Computed values

ordered Hf0.5Zr0.5N (P4/mmm, no. 123), (001) biaxial strain, ε = +3% / DFT-PBEsol / volume 12 Å³ per atom
TiSiO4 (titanium orthosilicate) (P2/c, no. 13), under 4 GPa pressure / MS2 (remark: doubtful) / hole mass (harmonic mean over directions) 1.656 m_e
Ga2AlN3 (R3, no. 146) / AM05 / volume 11 Å³ per atom
MgCd2ZnTe4 (Cm), +1.5% shear strain between [100] and [010] / DFT-PBEsol / hole mass (harmonic mean over directions) 0.225 m_e / energy relative to the unstrained cell 0.268 meV/atom / shear stress 0.170 GPa
Si (silicon) (Ia-3, no. 206) / Tersoff (force field) / volume 18 Å³ per atom [measured: volume 18.26 Å³/atom (diffraction)]
InI, sheet, -1.6% biaxial strain in its plane / HSEsol / theoretical band gap 2.5 eV
Ti2Rh5Ni2Al5 (P4mm, no. 99) / SevenNet-l3i5 (machine-learned potential) / volume 14 Å³ per atom
ordered Hf0.5Ti0.5O2 (I-4m2, no. 119) / PET-OMAD-S (machine-learned potential) / lowest optical phonon at the zone centre (negative if imaginary) -90.35 cm⁻¹